First-principles data

At the r2SCAN level, cupric selenite (CuSeO3) [No. 11] shows a density of states within about 0.4 eV of the Fermi energy of 0.307 states/eV per atom, a spin polarisation near the Fermi level of -48.72 % and a maximum local spin moment of 0.545 Bohr magnetons. As measured, CuSeO3 (monoclinic, P21/c) has an ordered moment of 0.73 μB (for Cu, 1.5 K, neutron diffraction).

According to SCAN+rVV10, Mg2TiAu2Ga2 [No. 166] has a volume per atom of 17.3 Å³ per atom.

At the OFR2 level, Y4PdGa3 [No. 44] (remark: doubtful: it includes the strain energy of another functional's geometry) shows a formation energy from the elements of -0.75 eV per atom.

At the HSE06+D3 level, carbonyl sulphide (COS) [No. 160] (under biaxial strain of -1% in the (10-10) plane) shows a theoretical bandgap of 6.15 eV.

At the PBEsol level, WFe3Ni4 [No. 139] (at p = 8 GPa) shows a density of states within about 0.2 eV of the Fermi energy of 0.994 states/eV per atom, a spin polarisation near the Fermi level of -23.54 % and a maximum local spin moment of 2.411 Bohr magnetons.

According to HSE06, GeSb6S10 [No. 166] has a theoretical Eg^dir of 0.795 eV.

According to MS-B86bl, Co2NiAl5 [No. 166] has a magnetic moment per atom of 0.47 μ_B/atom.

According to LDA, MoPt2 [No. 71] (at p = 4 GPa) has a density of states within about 0.2 eV of the Fermi energy of 0.597 states/eV per atom and an average vF of 5.469 10⁵ m/s.

According to vdW-DF, LiCd2InSe4 [I-42m] (+3% biaxial strain in the (001) plane) has a hole eff. mass (directional harmonic avg.) of 0.372 m_e.

At the r2SCAN+D3(BJ) level, VNb2S3Se3 [No. 156] (at the lattice parameters of TaNb2S3Se3) shows a mean nearest-neighbor separation of 2.484 angstrom and a V-site bond length averaged over the 6 nearest neighbours of 2.447 angstrom.

At the r2SCAN level, TaNb2Ni2Al7 [No. 8] shows a lattice parameter a of 13.54 angstrom, a lattice parameter b of 5.395 angstrom, a length of lattice vector c of 4.935 angstrom, a volumetric mass density of 6.217 g/cm^3, a mean nearest-neighbor separation of 2.648 angstrom and a β angle of the conventional unit cell of 94.03 deg.

At the r2SCAN+rVV10 level, Mg3CdSn2O6 [P4mm] shows a volume per atom of 16.0 Å³ per atom.

According to r2SCAN, Heusler NbCo2Al [No. 225] (at p = 2 GPa) has a magnetic moment per atom of 0.50 μ_B/atom. Measurements on NbCo2Al (L2_1, Fm-3m) at ambient pressure find a saturation moment per atom of 0.338 μB.

At the PBEsol+DMFT level, CrFCl2 [No. 71] (under biaxial strain of -1% in the (001) plane) shows a maximum long-time d-shell magnetic moment in the paramagnetic phase of 3.001 Bohr magnetons and a largest instantaneous d-electron local moment of 3.141 Bohr magnetons.

According to HSE06, Cs2TeO2F4 [No. 139] (at p = 4 GPa) (remark: doubtful: two programs disagree under PBEsol) has a lattice parameter a of 5.972 angstrom, a mean nearest-neighbor separation of 2.133 angstrom, a shortest F–neighbor distance in the first coordination shell of 1.934 angstrom, a maximum first-shell bond length around fluorine of 1.934 angstrom and a volume change of -15.73 %.

At the PBEsol level, Ag8Fe [I4/mmm] (remark: not the ground state) shows a volumetric mass density of 10.45 g/cm^3, a mean nearest-neighbor separation of 2.806 angstrom, a lattice parameter a of 8.554 angstrom, a length of lattice vector c of 3.990 angstrom and a Fe-site bond length averaged over the 12 nearest neighbours of 2.812 angstrom.

At the HSE06 level, Sb3NbO7 [C2221] shows an average electron effective mass of 0.57 m_e.

According to SevenNet-0 (machine-learned potential), Ti3VO8 [No. 71] (under biaxial strain of -1.5% in the (100) plane) has an E(ε) − E(0) of 4.033 meV atom⁻¹ and an average in-plane stress (σxx + σyy)/2 (tensile > 0) of -4.336 GPa.

According to HSE06, Rb2K2ZnBi2 [No. 166] (at the lattice parameters of Cs2K2ZnBi2) has a theoretical bandgap of 0.78 eV.

At the PBEsol level, BaRh3Cu2 [No. 191] shows an elastic modulus C33 of 226.5 GPa, an elastic modulus C44 of 66.13 GPa, a ν_VRH of 0.324, a longitudinal sound velocity vl (polycrystalline) of 4.739 km/s, a polycrystalline shear wave velocity of 2.419 km/s and an elastic Debye temperature θD of 314.8 K.

At the PBEsol level, Bi4Ti3O12 [I4/mmm] (at 2.5 GPa) shows a strong-absorption edge at α = 10 × 10⁴ cm⁻¹ of 3.121 eV, an optical reflectance for 589 nm light of 26.36 %, a refractive index n (λ = 589 nm) of 3.111, an imaginary part of the refractive index at 589 nm of 0.000, a refractive index n (λ = 193 nm) of 2.250 and an imaginary part of the refractive index at 193 nm of 2.343. Experimentally, Bi4Ti3O12 (phase not stated) at ambient pressure has a refractive index of 2.59 (single crystal).

At the r2SCAN level, CsNaCd2Sb2 [No. 164] (uniaxial [1-100] strain of +3%) shows a volume per atom of 33.1 Å³ per atom.

At the GFN1-xTB (tight binding) level, CoPdNi2Si4 [No. 6] (under biaxial strain of -1.5% in the (001) plane) shows an E(ε) − E(0) of 3.481 meV atom⁻¹ and an average in-plane stress (σxx + σyy)/2 (tensile > 0) of -2.620 GPa.

At the PBEsol level, BaScGeF [P4/nmm] shows a volume per atom of 24.5 Å³ per atom.

At the PBEsol level, L12 PtNi3 [No. 221] (in the ferromagnetic phase) shows a lattice parameter a of 3.599 angstrom, a volumetric mass density of 13.22 g/cm^3 and a mean nearest-neighbor separation of 2.545 angstrom. Experimentally, PtNi3 (cP4, Pm-3m) has a = 3.67 Å.

At the r2SCAN level, MnRh2Ga [No. 139] (at the lattice parameters of VRh2Ga) shows a magnetic moment per atom of 0.97 μ_B/atom.

According to HSE06, CsK2AsO4 [I-42m] (-0.5% uniaxial strain along [110]) has a volume per atom of 20.6 Å³ per atom.

According to r2SCAN, Zn2CdTe3 [No. 36] has a volumetric mass density of 5.645 g/cm^3, a mean nearest-neighbor separation of 2.679 angstrom, a lattice parameter a of 13.26 angstrom, a lattice parameter b of 7.659 angstrom, a length of lattice vector c of 7.254 angstrom and a Te-site bond length averaged over the 4 nearest neighbours of 2.715 angstrom.

According to r2SCAN, Ga2Si2S7 [No. 12] has a formation energy from the elements of -0.51 eV per atom.

At the PBEsol level, MnFe5Al4 [No. 123] (remark: doubtful) shows a Voigt–Reuss–Hill shear modulus of 118.6 GPa, a Hill Young's modulus EH of 297.1 GPa, an elastic modulus C11 of 301.3 GPa, an elastic modulus C12 of 158.2 GPa, an elastic modulus C13 of 145.6 GPa and an elastic modulus C33 of 300.3 GPa.

At the PET-OMat-S+D3(BJ) (machine-learned potential) level, Na2La2SbCl5 [No. 139] shows a volume per atom of 33.4 Å³ per atom.

According to PBEsol, VIrGe [No. 111] (at the lattice parameters of TaIrGe) has a compression modulus of 116 GPa.